| Crystal | Space group | Case | Functional | Remark | Result | experiment |
|---|---|---|---|---|---|---|
| Ge2Si | #119 | (001) in-plane biaxial strain of +1% | MACE-MPA-0 (machine-learned potential) | - | volume per atom 22 Å^3/atom | - |
| NbZr2CN2 | #164 | - | DFT (PBEsol) | doubtful: it includes the strain energy of another functional's geometry | E_form -1.4 eV/atom | - |
| Ge7C | #156 | - | PET-OMAD-S (machine-learned potential) | - | lowest zone-center optical phonon frequency (negative if imaginary) 47.91 cm⁻¹ | - |
| GaIn4P3As2 | #160 | - | PET-MAD-S 1.6 (machine-learned potential) | - | Hill shear modulus 30.07 GPa; isotropic Young's modulus in the Voigt–Reuss–Hill (VRH) scheme 77.69 GPa; VRH Poisson's ratio 0.292; calculated Vickers hardness (empirical relation) 4.541 GPa; longitudinal sound velocity v_l (polycrystalline) 4.528 km/s; transverse acoustic velocity v_T in polycrystalline form 2.455 km/s | - |
| Ga2Ca | #194 | (0001) in-plane biaxial strain of -1% | DFT (r2SCAN) | - | a 4.399 Å; lattice parameter c 7.429 Å; density ρ 4.788 g/cm3; average nearest-neighbor distance 2.734 Å; shortest Ga nearest-neighbour distance 2.615 Å; maximum first-shell bond length around gallium 3.339 Å | unstrained Ga2Ca (P63/mmc): a = 4.471, c = 7.392 Å (Guinier powder XRD) |
| MoTi2N3 | #164 | - | SevenNet-0 (machine-learned potential) | - | Hill shear modulus 90.96 GPa; isotropic Young's modulus in the Voigt–Reuss–Hill (VRH) scheme 247.2 GPa; single-crystal elastic constant C11 406.9 GPa; single-crystal elastic constant C12 211.0 GPa; single-crystal elastic constant C13 249.6 GPa; single-crystal elastic constant C33 390.2 GPa | - |
| ZrHfO4 | #7 | (001) in-plane biaxial strain of -1.6% | DFT (PBEsol) | - | a 4.975 Å; lattice constant b 4.953 Å; lattice parameter c 5.302 Å; density ρ 8.483 g/cm3; average nearest-neighbor distance 2.048 Å; shortest Zr nearest-neighbour distance 2.018 Å | - |
| VFeBa2O6 | #25 | - | DFT (PBE) | doubtful: it includes the strain energy of another functional's geometry | E_form -2.6 eV/atom | - |
| t-ZrO2 | - | (110) in-plane biaxial strain of -2% | DFT (PBEsol) | without LO-TO splitting | ω_max(Γ) 675 cm⁻¹ | unstrained ZrO2 (tetragonal, P42/nmc): highest zone-centre phonon 648 cm⁻¹ (powder, Raman spectroscopy) |
| TiHfPb2O6 | #99 | (001) in-plane biaxial strain of -0.8% | DFT (PBEsol) | - | calculated E_g^dir 2.301 eV | - |
| D022 Al3Nb | - | - | DFT (PBEsol) | - | volume per atom 16 Å^3/atom | - |
| CaSrO2 | #187 | - | rigid-ion Morse (force field) | - | lowest zone-center optical phonon frequency (negative if imaginary) 149.3 cm⁻¹ | - |
| Zr4CrC2N3 | I4/mmm | on the lattice of Zr4TiC2N3 | SCAN | - | magnetization M 0.0 μB/atom | - |
| TaZr | #65 | - | DFT (PBEsol) | - | a 3.369 Å; lattice constant b 4.728 Å; lattice parameter c 4.880 Å; density ρ 11.63 g/cm3; average nearest-neighbor distance 2.903 Å | - |
| Zn4Ni5Si | #123 | - | PET-OMat-S (machine-learned potential) | - | single-crystal elastic constant C44 95.53 GPa; VRH Poisson's ratio 0.332; longitudinal sound velocity v_l (polycrystalline) 5.250 km/s; transverse acoustic velocity v_T in polycrystalline form 2.635 km/s; θ_D^el 385.7 K | - |
| ZrTiV2O8 | Imm2 | - | DFT-LDA | - | E_form -3.1 eV/atom | - |
| SnZrSrBaO6 | #216 | (001) in-plane biaxial strain of +1% | DFT-LDA | - | density ρ 6.412 g/cm3; average nearest-neighbor distance 2.208 Å; shortest Sn nearest-neighbour distance 2.018 Å; maximum first-shell bond length around tin 2.052 Å; strain along the (001) plane normal -0.556 % | - |
| In3GaSe4 | P3m1 | -1.5% uniaxial strain along [1-100] | PBE+D3(BJ) | - | directionally averaged hole effective mass (harmonic mean) 0.144 m₀; strain energy E_s 1.189 meV/atom; tension-positive uniaxial stress -0.891 GPa | - |
| AlB5P6 | Amm2 | - | PBE+D2 | doubtful: it includes the strain energy of another functional's geometry | E_form 0.2 eV/atom | - |
| WMo2NbSe8 | #25 | (010) in-plane biaxial strain of +0.75% | optB88-vdW | - | N(E) within ~0.4 eV of E_F 0.332 states/eV per atom | - |
| θ-TaN | - | - | DFT (r2SCAN) | - | volume per atom 11 Å^3/atom | volume 10.78 Å³/atom (diffraction) |
| W4S3Se5 | #8 | - | PBE+D3(BJ) | - | a 25.71 Å; lattice constant b 3.230 Å; lattice parameter c 5.589 Å; density ρ 8.975 g/cm3; average nearest-neighbor distance 2.458 Å; lattice angle β of the conventional cell 102.2 degrees | - |
| VTi2HfSi8 | #6 | - | rVV10 | - | N(E) within ~0.4 eV of E_F 0.417 states/eV per atom | - |
| AlN | #216 | biaxially strained by +2% in the (111) plane, cell otherwise fixed | DFT (PBE) | - | low-frequency dielectric constant 9 | AlN (F-43m): static permittivity 8.07 (film, from the ellipsometric dielectric function) |